Computed values

Q: What does LDA give for hexagonal GeZnSSe [No. 187] (P = 3 GPa)?
A: The calculated band gap is 0.00 eV.

Task: estimate the HSEsol result for trigonal ZnIn₆SnN₈ [No. 156].
Answer: calculated band gap 0.40 eV

Q: What does HSE06@PBE give for tetragonal LaYAl₂O₆ [No. 123]?
A: The calculated band gap is 4.86 eV.

Task: estimate the r²SCAN result for monoclinic W₄SSe₇ [No. 6].
Answer: calculated band gap 0.97 eV

Q: What does r²SCAN give for CuPt-ordered InGaP₂?
A: The calculated band gap is 1.08 eV.
Measurements on it find a band gap of 1.85 eV (CuPt-ordered, 298 K, ordered alloy, smallest gap observed).

Q: What does PBE give for tetragonal TiZrO₄ [No. 115]?
A: The calculated band gap is 2.37 eV.
Experiment gives TiZrO4 (alloy, Pbcn) a band gap of 3.65 eV (diffuse reflectance at room temperature).

Task: estimate the HSE06@PBE result for trigonal Ga₅AlP₄As₂ [No. 156] (under uniaxial strain of -1.6% in the [112̄0] direction).
Answer: calculated band gap 0.92 eV

Q: What does HSE06 give for GaAlNP [P3m1] (-2% biaxial strain in the (10-10) plane) (remark: doubtful: the step to a band edge, which was taken from another method's bands, may not hold here)?
A: The calculated band gap is 0.00 eV.

Task: estimate the PBE+D3(BJ) result for Cs2AgSbI6 [P4/mmm].
Answer: calculated band gap 0.00 eV

Task: estimate the GLLB-SC result for rhombohedral Al₂AsSb [No. 160] (under uniaxial strain of +2% in the [112̄0] direction).
Answer: calculated band gap 0.98 eV

Q: What does HSE06@PBE give for fluorite cadmium fluoride [No. 225]?
A: The calculated band gap is 5.10 eV.
When CdF2 (Fm-3m) is measured, the band gap is 8.0 eV (approximate).

Q: What does HSE06 give for monoclinic TaVO₅ [No. 6]?
A: The calculated band gap is 1.83 eV.

Q: What does HSE03 give for hexagonal zirconium carbide (ZrC) [No. 187]?
A: The calculated band gap is 0.00 eV.

Task: estimate the PBEsol result for rhombohedral Ru₃Cu₃Al₂ [No. 166] (using the Ag₃Cu₃Al₂ cell parameters).
Answer: calculated band gap 0.00 eV

Task: estimate the HSE03 result for trigonal YGa₂Al₃N₆ [No. 156].
Answer: calculated band gap 3.21 eV

Task: estimate the GW (G₀W₀@PBE) result for hexagonal tungsten disulfide (WS₂) [No. 194] (+3% (0001) biaxial strain, out-of-plane dimension fixed).
Answer: calculated band gap 1.14 eV
Experiment gives unstrained WS2 (P63/mmc) a band gap of 1.35 eV (indirect, bulk).